[RPBE] cubic Ba₃GeTe₄ (Pm3̄m): elastic modulus C44 = 11.74 GPa
[PBE] tetragonal CuN₂RbTi (P4̄m2), +1.5% uniaxial strain along [100]: electron band mass = 0.41 mₑ
[PBEsol] trigonal ClPb₂Sb (P3m1) (remark: without LO-TO splitting): highest optical phonon frequency at Γ = 130 1/cm
[HSE06@PBE] orthorhombic GeO₆Si₂ (C222), -0.8% biaxial strain in the (001) plane: calculated band gap = 6.6 eV
[r²SCAN] monoclinic SSeSn (Cc), +1.6% uniaxial strain along [010]: electron band mass = 0.33 mₑ
[PET-MAD-S 1.6+D3(BJ) (machine-learned potential)] tetragonal O₆PbSrTi₂ (I4mm) (remark: doubtful: it relaxed to a cell whose proportions differ from the given one's by over 8%): cell volume per atom = 12 A^3/atom
[PBE] anticotunnite sodium sulphide (remark: doubtful: it includes the strain energy of another functional's geometry): relative total energy (Fm3̄m phase taken as zero) = 38.26 meV/atom
[GFN1-xTB (tight binding)] wurtzite aluminum arsenide (P6₃mc), -0.75% uniaxial strain along [1-100]: E_strain = 0.282 meV/atom, applied uniaxial stress (σ > 0 for tension) = -0.566 GPa
[HSE06@PBE] monoclinic ordered Sn₀.₅Ge₀.₅Si₂N₄ (Pm), +1.5% uniaxial strain along [001]: calculated lowest direct band-gap energy E_dir = 4.200 eV
[rev-vdW-DF2] tetragonal CdO₂Sn (P4mm), at 2 GPa: calculated lowest direct band-gap energy E_dir = 1.069 eV
[PBEsol] orthorhombic AlGaInN₃ (Imm2), +3.6% biaxial strain in the (001) plane, other dimensions held: electron band mass = 0.12 mₑ
[rVV10] siderite (ferrous carbonate) (R3̄c), spins alternating (0001) planes (remark: doubtful: it includes the strain energy of another functional's geometry): energy relative to the ferromagnetically initialized state = 10.65 meV per Fe atom
[PBE] Sn2Ge5Si5 (P3m1), +2% uniaxial strain along [11-20]: E_strain = 3.283 meV/atom, applied uniaxial stress (σ > 0 for tension) = 2.155 GPa
[PBE+U] ordered W₀.₅Mo₀.₅S₂, atomically thin sheet: minimum optical phonon frequency ω_min at the Γ point (imaginary modes negative) = 137.3 1/cm
[PBEsol] tetragonal CrN₂Nb (P4/mmm), +3% uniaxial strain along [100]: cell volume per atom = 10 A^3/atom
[LDA] HfZr4O10 (I4/m), +1.5% biaxial strain in the (001) plane (remark: doubtful: the result may have an error that comes from the set-up or the analysis): electron band mass = 0.76 mₑ
[WC] Cd2ZnF6 (P-3m1): cell volume per atom = 12 A^3/atom
[PBEsol] monoclinic LN (C2/m), +1% uniaxial strain along [010]: cell volume per atom = 12 A^3/atom; vs measured: unstrained LiNbO3 (R3c): volume 10.62 Å³/atom (diffraction)
[PBEsol] tetragonal Ru₂TaTi (P4/mmm), -0.5% biaxial strain in the (001) plane (remark: doubtful: the average over energy may be far from the value at the Fermi level itself, and can even change the other way): DOS within ~0.2 eV of E_F = 0.766 states/eV per atom
[rSCAN] monoclinic Si₆TaWZr (P2): DOS within ~0.2 eV of E_F = 0.286 states/eV per atom
[PBEsol] rhombohedral FeO₃V (R3c): cell volume per atom = 10 A^3/atom
[LDA] cubic CoFe (Pm3̄m): cell volume per atom = 11 A^3/atom; vs measured: volume 11.66 Å³/atom (diffraction)
[vdW-DF2] tetragonal N₂ScY (P4/mmm) (remark: without LO-TO splitting): highest optical phonon frequency at Γ = 503 1/cm
[LDA] alpha-germanium(IV) nitride: calculated lowest direct band-gap energy E_dir = 2.419 eV
[HSE06] S₄TiV, atomically thin sheet: calculated band gap = 0.0 eV
[PBEsol] In2GaAl2Sb5 (Cm), -4.5% biaxial strain in the (001) plane: calculated band gap = 0.2 eV
[PET-OMat-S (machine-learned potential)] BC8 carbon: cell volume per atom = 6 A^3/atom; vs measured: C (Fd-3m): volume 5.67 Å³/atom (diffraction)
[vdW-DF-C09] Pb3ZrTi2O9 (Pmm2), +3% biaxial strain in the (010) plane, other dimensions held: reciprocal of the direction-averaged inverse hole effective mass = 0.530 mₑ, E_strain = 18.02 meV/atom, average in-plane normal stress (+ tensile, − compressive) = 6.602 GPa
[rev-vdW-DF2] TaNiGa2 (I4/mmm), on the lattice of TaNiAl2: total magnetic moment per atom = 0.0 μB/atom
[PBE] L10 AuCu, +1% biaxial strain in the (001) plane: DOS within ~0.2 eV of E_F = 0.315 states/eV per atom, Fermi velocity averaged over the Fermi surface = 11.31 10⁵ m/s
[GFN1-xTB (tight binding)] cubic ordered InSb₀.₂₅As₀.₇₅ (P4̄3m), +3% biaxial strain in the (001) plane: E_strain = 5.245 meV/atom, average in-plane normal stress (+ tensile, − compressive) = 0.956 GPa
[optB88-vdW+U] tetragonal EuSi₃ (P4/mmm): total magnetic moment per atom = 0.0 μB/atom